LaRu2BiO6 in R32 by revTPSS => density of states within about 0.2 eV of the Fermi level 0.474 states/eV per atom, spin polarisation near the Fermi level -84.86 %, largest spin moment on one atom 0.757 μB
InSe in P63/mmc, started as wurtzite by optB88-vdW => density of states within about 0.2 eV of the Fermi level 0.505 states/eV per atom, mean Fermi velocity 6.020 10⁵ m/s
Si5C3Ge2 in I-4m2, +1.5% biaxial strain in the (001) plane by PBEsol => density of states within about 0.2 eV of the Fermi level 0.198 states/eV per atom, energy relative to the unstrained cell 3.599 meV/atom, mean in-plane stress, positive in tension 2.349 GPa
AgInOS in P3m1 by PBE => density of states within about 0.2 eV of the Fermi level 0.419 states/eV per atom, mean Fermi velocity 2.786 10⁵ m/s
ReNiP in P-62m by PBE => density of states within about 0.2 eV of the Fermi level 0.541 states/eV per atom
Ni2InSn in Fm-3m, -2% biaxial strain in the (001) plane by vdW-DF-cx => density of states within about 0.2 eV of the Fermi level 0.318 states/eV per atom, mean Fermi velocity 7.986 10⁵ m/s, energy relative to the unstrained cell 5.110 meV/atom, mean in-plane stress, positive in tension -2.504 GPa
TiO in Fm-3m by PBEsol => density of states within about 0.2 eV of the Fermi level 0.596 states/eV per atom, mean Fermi velocity 5.858 10⁵ m/s, energy relative to the C2/m structure 200.8 meV/atom
TiMoSe2Te2, sheet by PBE => density of states within about 0.2 eV of the Fermi level 0.569 states/eV per atom
Fe3Sn in Fm-3m by MS2 => density of states within about 0.2 eV of the Fermi level 0.853 states/eV per atom, mean Fermi velocity 3.311 10⁵ m/s, spin polarisation near the Fermi level -48.57 %, largest spin moment on one atom 2.558 μB [expt.: Fe3Sn (P63/mmc): ordered moment 2.27 μB (single crystal, for Fe, 2 K, SQUID saturation magnetisation per Fe)]
Y2CuO4 in I4/mmm, at 2 GPa by LDA (remark: doubtful) => density of states within about 0.2 eV of the Fermi level 0.098 states/eV per atom
AlBAs2 in P3m1 by LDA => density of states within about 0.2 eV of the Fermi level 0.313 states/eV per atom
Hf3V2CN4 in R-3m by r2SCAN+rVV10 => density of states within about 0.2 eV of the Fermi level 0.441 states/eV per atom
Au2AgSb in P-6m2 by WC => density of states within about 0.2 eV of the Fermi level 0.325 states/eV per atom, mean Fermi velocity 10.68 10⁵ m/s
V2CN in P4/mmm, -0.8% biaxial strain in the (110) plane by LDA => density of states within about 0.2 eV of the Fermi level 0.602 states/eV per atom, mean Fermi velocity 4.873 10⁵ m/s, energy relative to the unstrained cell 2.616 meV/atom, mean in-plane stress, positive in tension -6.926 GPa
Si2GeSn in P3m1 by rSCAN => density of states within about 0.2 eV of the Fermi level 0.175 states/eV per atom
W5Mo2 in Fmmm, +3% biaxial strain in the (001) plane, other dimensions held by PBE => density of states within about 0.2 eV of the Fermi level 0.518 states/eV per atom, energy relative to the unstrained cell 55.98 meV/atom, mean in-plane stress, positive in tension 17.45 GPa
WMo3 in Cmmm by r2SCAN => density of states within about 0.2 eV of the Fermi level 0.541 states/eV per atom, mean Fermi velocity 7.621 10⁵ m/s
FePt2 in I4/mmm by MS2 => density of states within about 0.2 eV of the Fermi level 0.599 states/eV per atom, mean Fermi velocity 5.962 10⁵ m/s, spin polarisation near the Fermi level -29.22 %, largest spin moment on one atom 3.134 μB
In2GaNAs2 in P3m1, at 4.5 GPa by LDA => density of states within about 0.2 eV of the Fermi level 0.179 states/eV per atom
Cs2PbHgBr6 in P4/mmm, at 1.5 GPa by PBE (remark: doubtful) => density of states within about 0.2 eV of the Fermi level 0.041 states/eV per atom
AgCuIn2 in P3m1 by PBEsol => density of states within about 0.2 eV of the Fermi level 0.353 states/eV per atom, mean Fermi velocity 9.145 10⁵ m/s, Drude plasma energy (mean over directions) 8.051 eV, Drude plasma energy (in the basal plane) 8.243 eV, resistivity times mean free path, ρλ (mean over directions) 9.215 10⁻¹⁶ Ω m², resistivity times mean free path, ρλ (in the basal plane) 8.735 10⁻¹⁶ Ω m²
Be2RuPt in P4/mmm, at 4 GPa by r2SCAN+rVV10 => density of states within about 0.2 eV of the Fermi level 0.561 states/eV per atom, mean Fermi velocity 5.247 10⁵ m/s
Pt2Si3 in P63/mmc, +2.4% biaxial strain in the (0001) plane, other dimensions held by RPBE => density of states within about 0.2 eV of the Fermi level 0.335 states/eV per atom, energy relative to the unstrained cell 19.59 meV/atom, mean in-plane stress, positive in tension 7.488 GPa
TiMoGe2Si2 in C2 by r2SCAN+rVV10 => density of states within about 0.2 eV of the Fermi level 0.403 states/eV per atom
Cu3IBr2 in P-3m1 by LDA (remark: doubtful) => density of states within about 0.2 eV of the Fermi level 0.146 states/eV per atom
fluorite-type CoSi2, -1.5% biaxial strain in the (001) plane by LDA => density of states within about 0.2 eV of the Fermi level 0.328 states/eV per atom, mean Fermi velocity 7.705 10⁵ m/s, energy relative to the unstrained cell 4.321 meV/atom, mean in-plane stress, positive in tension -3.745 GPa
bcc Ca by r2SCAN+D3(BJ) => density of states within about 0.2 eV of the Fermi level 1.420 states/eV per atom, resistivity times mean free path, ρλ (mean over directions) 10.74 10⁻¹⁶ Ω m², energy relative to the fcc structure 14.16 meV/atom
WNb3Si4 in Pm by r2SCAN => density of states within about 0.2 eV of the Fermi level 0.536 states/eV per atom
NbTi2S6 in P-3m1, at 3 GPa by rev-vdW-DF2 => density of states within about 0.2 eV of the Fermi level 0.366 states/eV per atom
NiSi2 in Fm-3m, +2.25% shear strain between [001] and [110] by LDA => density of states within about 0.2 eV of the Fermi level 0.291 states/eV per atom, mean Fermi velocity 6.470 10⁵ m/s, energy relative to the unstrained cell 1.605 meV/atom, shear stress 1.932 GPa
TiAl in P-6m2, +1.6% biaxial strain in the (11-20) plane, other dimensions held by PBE => density of states within about 0.2 eV of the Fermi level 1.284 states/eV per atom, mean Fermi velocity 2.876 10⁵ m/s, energy relative to the unstrained cell 5.585 meV/atom, mean in-plane stress, positive in tension 3.658 GPa
B2 ScRu, -3.6% uniaxial strain along [001], other dimensions held by r2SCAN => density of states within about 0.2 eV of the Fermi level 0.799 states/eV per atom, mean Fermi velocity 5.751 10⁵ m/s